{"compound": "Na2YBiTe4", "space_group": "P2/m", "system": "+2% biaxial strain in the (100) plane, other dimensions held", "method": "r²SCAN", "static permittivity": 29.3}
{"compound": "beta-AgAlO2", "system": "(001) in-plane biaxial strain of -3.6%", "method": "HSE", "computed smallest direct gap [eV]": 2.603}
{"compound": "Hf2SnSe6", "space_group": "P-3m1", "system": "+1.5% biaxial (0001) strain at constant perpendicular cell length", "method": "DFT-LDA", "energy relative to the unstrained cell [meV/atom]": 4.875, "mean in-plane stress, positive in tension [GPa]": 2.121}
{"compound": "BaMgGe", "space_group": "P4/nmm", "method": "r²SCAN", "volume [Å³ per atom]": 28.8, "experiment": "volume 28.42 Å³/atom (diffraction)"}
{"compound": "ordered Cd0.2Hg0.6Zn0.2Te", "space_group": "R3m", "method": "PET-OMAD-S (machine-learned potential)", "volume [Å³ per atom]": 33.2}
{"compound": "TaZnAl2", "space_group": "P4/mmm", "method": "PET-OMAD-S (machine-learned potential)", "shear modulus (Hill average) [GPa]": 61.21, "Young's modulus (Hill average) [GPa]": 157.2, "elastic constant C11 [GPa]": 181.1, "elastic constant C12 [GPa]": 106.9, "elastic constant C13 [GPa]": 82.26, "elastic constant C33 [GPa]": 187.6}
{"compound": "Hf3N4", "space_group": "C2/m", "method": "HSE", "computed band gap [eV]": 1.89, "experiment": "Hf3N4 (cubic (c-Hf3N4), I-43d): band gap 1.8 eV"}
{"compound": "Y2PtCuAl4", "space_group": "Amm2", "method": "GGA-PBEsol", "elastic Debye temperature [K]": 401.9}
{"compound": "ordered In0.5Ga0.5Se", "space_group": "C2/c", "method": "GAM", "energy of formation [eV per atom]": -0.44}
{"compound": "ZnHgWO4", "space_group": "Cc", "method": "GGA-PBEsol", "energy of formation [eV per atom]": -1.60}
{"compound": "HfWPtS6", "space_group": "P3m1", "method": "rVV10", "remark": "without LO-TO splitting", "top optical phonon [cm⁻¹]": 337}
{"compound": "BaSnTe2", "space_group": "R-3m", "method": "GGA-PBEsol", "energy of formation [eV per atom]": -0.98}
{"compound": "Y6SbO12", "space_group": "R-3", "method": "HSE12s", "computed band gap [eV]": 0.00}
{"compound": "HfZrMoRh", "space_group": "P4mm", "system": "at 3 GPa", "method": "r²SCAN", "lowest optical phonon at the zone centre (negative if imaginary) [cm⁻¹]": 94.24}
{"compound": "MgZn5O6", "space_group": "P-3m1", "system": "at 6 gigapascals", "method": "GGA-PBEsol", "static permittivity": 19.5}
{"compound": "Ti2CN", "space_group": "Pnnm", "method": "LDA (VWN)", "density of states within about 0.2 eV of the Fermi level [states/eV per atom]": 0.447}